DFT-PBEsol gives ZrWSn2S8 (C2/m) (remark: doubtful: it includes the strain energy of another functional's geometry) a formation energy of -0.68 eV per atom.

PBE+D3(BJ) gives PbSiGe2 (R3m) (remark: doubtful: it includes the strain energy of another functional's geometry) a formation energy of 0.25 eV per atom.

PET-MAD-S 1.6 (machine-learned potential) predicts that ordered Mo0.5W0.5B2 (P-6m2) (m/n superlattice, m = 2, n = 2) has a formation energy of -0.41 eV per atom.

PET-OMAD-S (machine-learned potential) gives Ga3SbAs2 (P3m1) a formation energy of -0.22 eV per atom.

DFT-PBEsol gives CdHgZn2S4 (P3m1) (m/n superlattice, m = 1, n = 1) a formation energy of -0.59 eV per atom.

AM05 predicts that LiAsSe2 (Cm) (remark: doubtful: it includes the strain energy of another functional's geometry) has a formation energy of -0.55 eV per atom.

DFT (LDA) gives AlGaPSb (Pm) (m/n superlattice, m = 2, n = 2) a formation energy of -0.27 eV per atom.

DFT-PBEsol predicts that PtAs2 (C2/c) has a formation energy of -0.34 eV per atom. In the lab, PtAs2 (Pa-3) shows a formation enthalpy of -176 kJ/mol (give or take 0.051, at 298 K, from decomposition pressures by torsion effusion).

DFT-r2SCAN gives PdNiGe2 (Pmc21) (remark: doubtful: it includes the strain energy of another functional's geometry) a formation energy of -0.34 eV per atom.

LAK predicts that InGaPBi (P3m1) (remark: doubtful: it includes the strain energy of another functional's geometry) has a formation energy of -0.04 eV per atom.

AM05 gives Cd2MnNiS4 (P3m1) (m/n superlattice, m = 1, n = 1) (remark: doubtful: it includes the strain energy of another functional's geometry) a formation energy of -0.33 eV per atom.

DFT-PBEsol predicts that ordered Hf0.5Ti0.5H2 (P4/mmm) (m/n superlattice, m = 1, n = 1) has a formation energy of -0.59 eV per atom.